Simulation summary

ordered InAs$_{0.5}$Sb$_{0.5}$ (010) surface in Cm, 11.4 Å thick film by DFT-PBE => work function 4.3 eV
MgPb (110) surface in P4/mmm, 15.7 Å thick film by PW91 => work function 3.8 eV
4H-SiC (10$\bar{1}$0) surface in P6$_3$mc, 10.7 Å film with H-terminated surfaces by DFT (r2SCAN) => ionization energy 5.2 eV
Sc3In2GaN6 in P3m1 by DFT (r2SCAN) (remark: doubtful) => relative permittivity ε$_r$ (electronic contribution, averaged over directions) 6.494
WGeSi (100) surface in I4mm, 8.1 Å thick film by DFT-PBE (remark: doubtful: it includes the strain energy of another functional's geometry) => γ$_{surf}$ 2.2 J m⁻²
vacancy-ordered double perovskite Cs$_2$WCl$_6$ by DFT-PBEsol => lattice constant a 10.14 Å; vs measured: a = 10.245 Å (293 K, diffraction)
FeNiPt$_2$ in P4/mmm by DFT-PBEsol => atomic volume 13 Å^3/atom
PbSnSe$_2$Te in R3m, Sb$_\text{Te}$ defect, 1-in-7 replacement by rVV10 => density of states within about 0.4 eV of the Fermi energy 0.488 states/eV per atom